DFT results

C6H4BrAsO2 (P1), at 2 GPa by rVV10 => cell volume per atom 12.0 Å3/atom
ZnHg4SeTe4 (I-4m2), +2% (001) biaxial strain by PET-OMAD-S (machine-learned potential) => cell volume per atom 32.4 Å3/atom
Ge4RuP4 (P1), -1.5% uniaxial strain along [100] by HSE06 => cell volume per atom 17.8 Å3/atom
ZnGeSb2 (R3m) by PBEsol+D3(BJ) => cell volume per atom 27.3 Å3/atom
Ru6Ti5 (Immm) by PET-OMAD-S (machine-learned potential) => cell volume per atom 14.7 Å3/atom
Sr3GeO (Pnma), +2.4% uniaxial strain along [010] by PET-OMat-S+D3(BJ) (machine-learned potential) => cell volume per atom 25.8 Å3/atom; vs measured: unstrained Sr3GeO (Pnma): volume = 25.73 Å³/atom (diffraction)
Zn3SnSe4 (I4/mmm) by PBEsol => cell volume per atom 20.3 Å3/atom
ZrCa2S2Se2 (I4/mmm), at 2 GPa by PET-MAD-S 1.6 (machine-learned potential) => cell volume per atom 25.1 Å3/atom
AuCu3-type Pt3Y by SCAN => cell volume per atom 16.7 Å3/atom; vs measured: volume = 16.93 Å³/atom (diffraction)
Y3SiN (Pm-3m) by SevenNet-l3i5 (machine-learned potential) => cell volume per atom 21.1 Å3/atom
Rb2PbHfSe4 (P2/m) by PET-OMat-S (machine-learned potential) => cell volume per atom 31.2 Å3/atom
AuK2 (P6/mmm) by r²SCAN => cell volume per atom 33.2 Å3/atom
BiAuPbSe3 (P21/m) by r²SCAN => cell volume per atom 27.9 Å3/atom
Ga4NAs3 (Cm), at 5 GPa by r²SCAN => cell volume per atom 18.5 Å3/atom
NbMo2Te6 (P-6m2) by rev-vdW-DF2 => cell volume per atom 26.6 Å3/atom
CsTaSb2O8 (C2/m) by LDA => cell volume per atom 17.9 Å3/atom
Cr2OTeBr2 (Pmmn), at 1 GPa by rVV10 => cell volume per atom 21.9 Å3/atom
Pd8Te (I4/mmm), uniaxial strain ε = +2.25% along [110] by PBEsol => cell volume per atom 15.2 Å3/atom
AgLi3I4 (Pc) by MACE-MPA-0 (machine-learned potential) => cell volume per atom 34.6 Å3/atom
Zr3S2Te4 (P3m1) by r2SCAN+D3(BJ) => cell volume per atom 28.1 Å3/atom
ScKSSe (R3m) by MS2 => cell volume per atom 24.4 Å3/atom
SnSrS2 (Amm2) by mBEEF => cell volume per atom 25.6 Å3/atom
BaCuPS4 (I-4) by PET-OMAD-S (machine-learned potential) => cell volume per atom 25.2 Å3/atom
Sn5MnV2Si (C2), +2.4% (001) biaxial strain by PBEsol (remark: doubtful) => cell volume per atom 18.7 Å3/atom
IrSrBa2Se6 (Fm-3m) by PBEsol => cell volume per atom 28.8 Å3/atom
PdV2Si2 (P4/mbm), -1.5% (001) biaxial strain by PBEsol => cell volume per atom 13.1 Å3/atom
magnesium germanide (Pnma), +1.6% (001) biaxial strain by PBEsol => cell volume per atom 20.4 Å3/atom
SnAg2Se2Te (Cmc21), at 1 GPa by PBE0-1/3 => cell volume per atom 29.0 Å3/atom
TcCsF6 (R-3m), +3% (0001) biaxial strain by PET-OMat-S (machine-learned potential) => cell volume per atom 20.8 Å3/atom
W2NbCN2 (Amm2), uniaxial strain ε = -2% along [100] by MACE-MPA-0 (machine-learned potential) => cell volume per atom 10.2 Å3/atom
titanium(III) oxychloride (Pmmn), uniaxial strain ε = -0.75% along [010] by rev-vdW-DF2 => cell volume per atom 16.1 Å3/atom; vs measured: unstrained TiOCl (Pmmn): volume = 17.14 Å³/atom (diffraction)
Zn5Hg3S7Se (P3m1) by AM05 => cell volume per atom 22.4 Å3/atom